Simulation summary

Q: What does DFT (PBEsol) give for hexagonal TaVC2 (P-6m2, no. 187) (on the lattice of TaNbC2)?
A: The DOS within ~0.2 eV of EF is 0.633 states/eV per atom, the average electron speed at the Fermi level is 4.037 10⁵ m/s, the orientationally averaged unscreened plasma frequency is 4.976 eV, the ab-plane unscreened plasma frequency is 4.279 eV, the Drude ħω_p (c-axis component) is 6.138 eV and the orientation-averaged ρλ product is 9.067 10⁻¹⁶ Ω m².

Q: What does DFT (PBEsol) give for rock-salt RbBr (Fm-3m, no. 225)?
A: The bulk modulus B is 14 GPa.
Experiment gives RbBr (Fm-3m) a bulk modulus of 13.8 GPa.